First-principles data

V$_{6}$AlSiC$_{4}$ (P$\bar{6}$m2) by PET-MAD-S 1.6 (machine-learned potential) => Hill shear modulus 147.4 GPa, Young's modulus (Voigt–Reuss–Hill average) 353.6 GPa, elastic stiffness c11 379.6 GPa, elastic stiffness c12 83.14 GPa, elastic stiffness c13 116.4 GPa, elastic stiffness c33 372.8 GPa
θ-Al2O3 (C2/m), -1% biaxial strain in the (001) plane by rigid-ion Morse (force field) => cell volume per atom 8.8 Å3/atom; vs expt.: unstrained Al2O3 (C2/m): volume = 9.37 Å³/atom (diffraction)
dolomite-type MgB$_{2}$SnO$_{6}$ by PBE => unit-cell parameter a 4.766 Å, unit-cell parameter c 15.15 Å, theoretical density 4.355 g/cm3, nearest-neighbor distance averaged over all atoms 1.533 Å; vs expt.: a = 4.707, c = 14.93 Å (diffraction)
Ti3VC2N2 (R3m), -1.5% biaxial strain in the (0001) plane by r2SCAN => cell volume per atom 9.4 Å3/atom
Ga$_{2}$AlN$_{3}$ (P3m1), P3m1 order with 17% unlike pairs by HSEsol => computed bandgap 3.65 eV; vs expt.: Ga2AlN3 (alloy, P63mc): band gap = 4.09 eV (film, photoluminescence peak)
KNaCl$_{2}$ (P$\bar{3}$m1), +1.5% biaxial strain in the (0001) plane by PBEsol => reciprocal of the direction-averaged inverse hole effective mass 1.535 m₀
Sc$_{3}$B$_{4}$N$_{7}$ (Cm), at 2 GPa by PBE0 => computed minimum direct band gap 2.865 eV
SiC (R$\bar{3}$m) by MEAM (force field) => elastic stiffness c44 154.6 GPa, Poisson's ratio (Hill) 0.061, polycrystalline longitudinal sound velocity 10.59 km s⁻¹, aggregate shear-wave velocity V$_{S}$ 7.242 km s⁻¹, Θ$_{D}$ (elastic) 1098 K; vs expt.: SiC (3-layer polytype, F-43m): Debye temperature = 1110 K (calorimetric, T→0 limit from published cryogenic heat capacities); SiC (6H, P63mc): Poisson's ratio = 0.17; SiC (phase not stated): longitudinal speed of sound = 13.06 km/s, transverse speed of sound = 7485 m/s, or 7.485 km/s (ceramic)